First-principles data

compound	functional	mean atomic volume [A^3/atom]	experiment
pyrite-type MnTe2	MACE-MPA-0 (a learned potential that was trained on PBE), at its own relaxed structure and not DFT's	25.0	volume = 27.89 Å³/atom (diffraction)